| Crystal | Space group | System | Method | Result | expt. |
|---|---|---|---|---|---|
| In₄SbBi₃ | Amm2 | +1.6% uniaxial strain along [010], other dimensions held | DFT-PBE | density of states within about 0.2 eV of the Fermi energy 0.304 states/eV per atom | - |
| tetragonal LaOF | - | -1.2% uniaxial strain along [110] | MACE-MPA-0 (machine-learned potential) | total energy per atom referenced to zero strain 1.234 meV atom⁻¹; uniaxial stress (tension positive) -2.004 GPa | - |
| Al₅InP₆ | Cm | -3% uniaxial strain along [010] | DFT-PBE | cell length a 20.66 Å; b-axis lattice constant 3.819 Å; cell parameter along the c axis 6.492 Å; volumetric mass density 2.823 g/cm3; average nearest-neighbor distance ⟨d_NN⟩ 2.380 Å; minimum first-shell coordination distance d_min of In 2.508 Å | - |
| TiHfCaBaO₆ | I4̄ | at 5 GPa | DFT (LDA) | electron effective mass 1.92 m_0 | - |
| MoReTe4 | P-6m2 | at 3 GPa | HSEsol | net magnetization 0.17 μB/atom | - |
| rock-salt ZrS | Fm-3m | - | DFT-PBE | volume per atom 17.7 A^3/atom | ZrS (P4/nmm): volume 19.88 Å³/atom (diffraction) |
| Pt₇Cd | Fm3̄m | - | DFT-PBEsol | volume per atom 15.3 A^3/atom | - |
| ZnW₆SiSe₆ | P6̄ | at 6 GPa | revPBE | computed band gap 0.00 eV | - |